DFT results

According to rSCAN, Cu3PS4 (Pc) (remark: doubtful: it includes the strain energy of another functional's geometry) has an energy relative to the ordered Pmn21 structure of 148.1 meV per atom.

At the GGA-PBEsol level, Fe2CoAl (P4/mmm, No. 123) shows an a-axis lattice constant of 2.701 Å, a D_calc of 7.241 g/cm^3 and a mean nearest-neighbour (NN) spacing of 2.437 Å.

According to GGA-PBEsol, Sc3InN4 (R-3m) has a C33 of 398.8 GPa and a C44 of 113.3 GPa.

At the TPSS level, Mg2H2GeO5 (Imm2) (remark: doubtful: it includes the strain energy of another functional's geometry) shows a ΔE_f of -1.88 eV atom⁻¹.

At the GGA-PBEsol level, HfTi2GeO8 (Pmmm, No. 47) shows an average volume per atom of 10.8 A^3/atom.

According to MACE-MPA-0+D3(BJ) (machine-learned potential), cubic SrTiO3 has a min. optical phonon freq. at Γ (imag. as negative) of -72.77 cm⁻¹.

According to GGA-PBE, Al5InWO12 (P1) (remark: doubtful) has a hole effective mass (harmonic mean over directions) of 3.379 m₀.

According to PW91, LaAl2 (Fd-3m, No. 227) (lattice fixed to that of ScAl2) (remark: without LO-TO splitting) has a highest optical phonon frequency at Γ of 460 cm⁻¹.

According to LDA, a freestanding sheet of PtSSe (+3% equibiaxial in-plane strain) has an electron affinity of 4.82 eV.

According to GGA-PBE, Gd3CSb (Pm-3m, No. 221) (shear strain of +6.75% between the [110] and [001] directions) has a mean nearest-neighbour (NN) spacing of 2.653 Å, a shortest Sb–X distance (X in the first shell) of 3.404 Å and a largest Sb–ligand distance in the first coordination shell of 3.570 Å.

At the GGA-PBE level, matlockite (PbFCl) (under biaxial strain of -1.5% in the (001) plane) shows an energy difference ΔE with respect to the unstrained lattice of 2.071 meV per atom and a mean in-plane stress σ_∥ (positive = tensile) of -0.982 GPa.

According to PET-OMAD-S (machine-learned potential), Ta3Al5 (P4/mmm, No. 123) has a B_0 of 139 GPa.

Experimentally, K2Te (anti-fluorite, Fm-3m) at ambient pressure has a = 8.233 Å. Experimentally, K2Te (fluorite, Fm-3m) at ambient pressure has a density of 2.52 g/cm³ (pycnometric). At the r²SCAN level, antifluorite K2Te (external pressure of 3 GPa) shows an a-axis lattice constant of 7.787 Å, a D_calc of 2.895 g/cm^3, a mean nearest-neighbour (NN) spacing of 3.372 Å, a shortest K–X distance (X in the first shell) of 3.372 Å, a largest K–ligand distance in the first coordination shell of 3.372 Å and a volumetric strain of -13.95 %.

At the GGA-PBEsol level, MnCoPd3Ni3 (P-4m2, No. 115) (under uniaxial strain of +1% in the [001] direction) shows an average volume per atom of 12.5 A^3/atom.

At the GGA-PBEsol level, Cu4NBr (P-43m, No. 215) (remark: doubtful) shows a hole effective mass (harmonic mean over directions) of 1.005 m₀.

According to GW (G₀W₀@PBE), LaTaO4 (P-4m2, No. 115) has a calculated E_g (direct) of 3.789 eV.

At the LDA level, MgZn2S3 (P3m1) (+3% biaxial strain in the (0001) plane) shows an average volume per atom of 20.3 A^3/atom.

Experimentally, Y (P63/mmc) has a volume of 33.18 Å³/atom (diffraction). According to GGA-PBE, hcp Y has an average volume per atom of 32.8 A^3/atom.

According to GGA-PBE, BaSiO3 (Amm2) has an elastic Debye temperature θ_D of 432.0 K.

At the GGA-PBE level, Ti10CoHg6 (P-31m, No. 162) shows a ΔE_f of 0.01 eV atom⁻¹.

At the GGA-PBE level, CdCuO2 (P3m1) shows a D(E) averaged from about 0.2 eV below to about 0.2 eV above E_F of 0.875 states/eV per atom and an average Fermi velocity of 1.606 10⁵ m/s.

At the PET-OMat-S+D3(BJ) (machine-learned potential) level, Ga3NSe3 (P-62m) (remark: without LO-TO splitting) shows a highest optical phonon frequency at Γ of 736 cm⁻¹.

According to PET-OMat-S (machine-learned potential), Mn3Fe3Sn2 (P4mm, No. 99) has an average volume per atom of 14.1 A^3/atom.

According to LDA, KAlRu2O6 (Imm2, No. 44) (under biaxial strain of -0.5% in the (001) plane) has a calculated electronic band gap of 0.00 eV.